DFT (PBEsol) gives CdZn₅Se₄Te₂ (P31m) (-1.6% equibiaxial strain in (0001)) a calculated Eg (direct) of 0.875 eV.
HSE06 hybrid DFT predicts that ordered Rb₀.₅K₀.₅NbO₃ (Amm2) has a calculated Eg (direct) of 4.200 eV.
r²SCANh predicts that ordered Hf₀.₅Zr₀.₂₅Ti₀.₂₅O₂ (P-42m) (-1% equibiaxial strain in (001)) has a calculated Eg (direct) of 4.850 eV.
HSE06 hybrid DFT gives PbTiGeO₅ (C2/c) (external pressure of 4 GPa) a calculated Eg (direct) of 3.026 eV and a median of the optical transition energies of 7.792 eV.
HSE06 hybrid DFT gives SnGe₁₂Si (R3m) a calculated Eg (direct) of 0.207 eV.
vdW-DF3-opt1 predicts that CdGa₂SiO₆ (R3) has a calculated Eg (direct) of 2.227 eV.
GW (G₀W₀@HSE06) gives YInTi2O7 (Imma) a calculated Eg (direct) of 3.250 eV.
r²SCAN+rVV10 predicts that Mg₂Cd₅S₇ (R3m) has a calculated Eg (direct) of 1.876 eV.
HSE06+D3 predicts that C₁₄H₁₈Cu₂Cl₄N₂ (C2/m) has a calculated Eg (direct) of 1.453 eV.
r²SCANh predicts that ordered Cs₂Cd₀.₅Zn₀.₅Ge (C2/m) (-3% equibiaxial strain in (001)) has a calculated Eg (direct) of 1.075 eV.
evGW@r²SCAN predicts that Au2AlGaS4 (I222) has a calculated Eg (direct) of 2.136 eV.
r2SCAN meta-GGA predicts that Ga₂Se₂Te (I4₁md) (+1.5% biaxial strain parallel to (001), zero out-of-plane strain) has a calculated Eg (direct) of 2.160 eV.
RS-DDH gives TlScF₆ (R-3) a calculated Eg (direct) of 8.207 eV.
HSE06 hybrid DFT predicts that MgSc₂SnN₄ (Pmm2) has a calculated Eg (direct) of 1.797 eV.
DD-PBE0 gives IrSF (P3m1) a calculated Eg (direct) of 2.834 eV.
DFT (PBEsol) gives Pb₅SnS₃Te₃ (P3m1) a calculated Eg (direct) of 0.327 eV.
PBE0 predicts that In₆S₇ (P2₁/m) (-2.25% equibiaxial strain in (010)) (remark: doubtful) has a calculated Eg (direct) of 1.229 eV. As measured, unstrained In6S7 (P21/m) has a band gap of 0.64 eV (single crystal, electrical conductivity and Hall coefficient against temperature).
B1WC gives InB₂N₃ (P6₃/m) a calculated Eg (direct) of 3.132 eV.
DFT-LDA gives Y3InAlN5 (R3m) (on the lattice of Sc3InAlN5) a calculated Eg (direct) of 0.842 eV.
HSE06 hybrid DFT predicts that Cs2ScI5 (P4/mmm) (+0.75% uniaxial strain along [001]) has a calculated Eg (direct) of 3.137 eV, a strain energy of 0.232 meV/atom and a σ_uniaxial (tensile > 0) of 0.202 GPa.
DFT-LDA gives ordered Ba₀.₅Sr₀.₅Tl₂Te₂ (P2/m) a calculated Eg (direct) of 1.380 eV.
rSCAN predicts that KAu2PSe4 (I222) has a calculated Eg (direct) of 1.235 eV.
QSGW predicts that SO₂ (P2₁) has a calculated Eg (direct) of 7.874 eV.
DFT (PBEsol) predicts that Na2TlNbO4 (I-42m) (+1% biaxial strain in the (110) plane) has a calculated Eg (direct) of 3.508 eV.